First-principles data

* Al4Ge3 in #81: DFT-r2SCAN V/N 19.1 Å^3/atom
* RhPd2 in P4/nmm: DFT-r2SCAN mass density 12.04 g/cc, ΔE vs. competing phases 30 meV per atom, atomisation energy per atom 4.52 eV/atom, DOS(EF) 1.62 per eV per atom
* AlCu5O4 in #166: DFT-r2SCAN mass density 6.00 g/cc, ΔE vs. competing phases 80 meV per atom, atomisation energy per atom 4.59 eV/atom
* CdFe2Te4 in #121: DFT-r2SCAN elastic shear modulus 12 GPa, Young's modulus E 31 GPa
* Mg3IrO6 in P21/c: DFT-r2SCAN mass density 5.93 g/cc, atomisation energy per atom 4.97 eV/atom
* N2TaTi2 in #36: DFT-r2SCAN mass density 8.83 g/cc, ΔE vs. competing phases 31 meV per atom, atomisation energy per atom 6.92 eV/atom, DOS(EF) 0.49 per eV per atom
* NaYZn2S4 in P-3m1: a learned potential, on a structure that the potential relaxed and DFT didn't volume after relaxation with a machine-learning interatomic potential instead of DFT 21.19 Å^3/atom, MLIP formation energy (MLIP-relaxed structure, no DFT relaxation) -1.529 eV/atom, ML-potential decomposition energy (negative if stable, structure relaxed by the potential and not by DFT) 67 meV per atom
* Bi2Mn in #164, (10-13) facet: r2SCAN+rVV10 surface energy 0.39 J m-2
* HHfO in #123: a learned potential, on a structure that the potential relaxed and DFT didn't volume after relaxation with a machine-learning interatomic potential instead of DFT 9.77 Å^3/atom, MLIP formation energy (MLIP-relaxed structure, no DFT relaxation) -2.131 eV/atom, ML-potential decomposition energy (negative if stable, structure relaxed by the potential and not by DFT) 87 meV per atom
* CoFe2Ni2Pt in #123, (001) facet: DFT-r2SCAN surface energy 2.29 J m-2
* Co2MgMnO4 in #6: r2SCAN+U formation enthalpy -1.83 eV/atom
* MnMo3 in #123, (118) facet: DFT-r2SCAN vacuum work function 4.13 eV
* F7GaHf in #67: r2SCAN+rVV10 magnetization M 0.00 μ_B/atom
* O7P2Si in #148: DFT-r2SCAN compression modulus 94 GPa
* FNW in #189: DFT-r2SCAN calculated band gap 0.00 eV
* HfZn in #221, (110) facet: DFT-r2SCAN vacuum work function 4.29 eV
* half-Heusler YNiBi in F-43m: MS2 magnetization M 0.00 μ_B/atom
* double perovskite Ca3O6Os: DFT-r2SCAN mass density 5.30 g/cc, ΔE vs. competing phases -56 meV per atom, atomisation energy per atom 5.63 eV/atom
* Fe2Ni6O9 in #162: r2SCAN+U elastic shear modulus 95 GPa, Young's modulus E 244 GPa
* As4La3 in #12: r2SCAN+rVV10 V/N 28.4 Å^3/atom
* C19N in #2, (010) facet, another termination: r2SCAN+rVV10 (remark: may be polar) surface energy 3.43 J m-2
* Be4CMgN2 in #166: diffusion Monte Carlo on cohesion (with LDA's fixed nodes, against r2SCAN) DMC correction to the cohesive energy -0.26 eV/atom
* Co3MoN4 in #215: DFT-PBEsol magnetization M 0.00 μ_B/atom
* FeV in #227: DFT-r2SCAN V/N 12.3 Å^3/atom [observed: FeV (Pm-3m): volume = 12.32 Å³/atom (diffraction)]
* CaN4Ti2V in #13: DFT-r2SCAN elastic shear modulus 163 GPa, Young's modulus E 394 GPa
* Zn3InGaN4 in P-43m: DFT-r2SCAN V/N 12.9 Å^3/atom
* K4Te3Zn in #11, nonmagnetic calculation: DFT-r2SCAN formation enthalpy -1.10 eV/atom
* CuRu in #164: DFT-r2SCAN V/N 12.7 Å^3/atom
* InPa2S6 in P-3: r2SCAN+rVV10 calculated band gap 0.00 eV
* NbPd3Te3 in Amm2: r2SCAN+rVV10 formation enthalpy -0.41 eV/atom
* Zr2FeN in P21/m, double counting: fixed, bands: pbesol, kelvin: 600: PBEsol+DMFT at 600 K with a fixed double counting, paramagnetic DMFT-calculated electronic gap of the paramagnet 0.0 eV, DMFT mass enhancement 3.05, DMFT Sommerfeld coefficient Cel/T per formula unit 33.8 mJ/(mol K²), DMFT long-time local moment along one axis in the paramagnetic state, maximum over sites 1.55 Bohr magnetons, largest equal-time local moment along one axis in DMFT 2.26 Bohr magnetons
* Bi2GaSnTe6 in #2: r2SCAN+rVV10 formation enthalpy -0.26 eV/atom